DFT results

Calculations on ilmenite nickel(II) titanate with B3LYP (remark: without LO-TO splitting) yield a top optical phonon of 708 cm⁻¹. When it is measured, the highest zone-centre phonon is 705 cm⁻¹ (powder, Raman spectroscopy).